At the evGW0@r²SCAN level, Sc2In2P3F3 in C2 (+1.5% uniaxial strain along [010]) shows a computed smallest direct gap of 1.710 eV.

In the lab, SnBr2 (Pnma) shows a band gap of 3.4 eV (powder, 300 K, diffuse reflectance). According to revTPSS, trigonal tin(II) bromide in P-3m1 has a computed smallest direct gap of 2.114 eV.

According to hybrid DFT (HSE06), La7YO12 in Pm (at 12 GPa) has a computed smallest direct gap of 3.955 eV and a median of the energy distribution of optical transitions of 10.25 eV.

According to HSE06+D3, O1-NiO2 in P-3m1 (+1.12% shear strain between [11-20] and [1-100]) has a computed smallest direct gap of 2.821 eV, a strain energy of 0.625 meV/atom and a stress in shear of 1.768 GPa.

At the evGW0@PBEsol level, Cd3BeSe4 in R3m shows a computed smallest direct gap of 1.707 eV.

According to PBEsol+D3(BJ), triclinic C14H12Cl6Si2 in P-1 (external pressure of 0.5 GPa) has a computed smallest direct gap of 4.101 eV.

At the hybrid DFT (HSE06) level, trigonal Ge2SnS2Te in P-3m1 shows a computed smallest direct gap of 0.231 eV.

According to MS0, rhombohedral Tl2CaSe2O8 in R-3m has a computed smallest direct gap of 4.064 eV.

According to hybrid DFT (HSE06), monoclinic Cd4Pb6Se4TeS5 in Pm (uniaxial strain ε = -4.5% along [100]) has a computed smallest direct gap of 0.988 eV.

According to HSE06+D3(BJ), C5H3I2N in Fmm2 has a computed smallest direct gap of 4.406 eV.

At the DFT (r2SCAN) level, rhombohedral ScSbIn2O6 in R3 shows a computed smallest direct gap of 1.987 eV.

According to hybrid DFT (HSE06), triclinic HgAg2GeSOTe2 in P1 ((001) plane strained biaxially by +1%, remaining dimensions unchanged) has a computed smallest direct gap of 0.288 eV.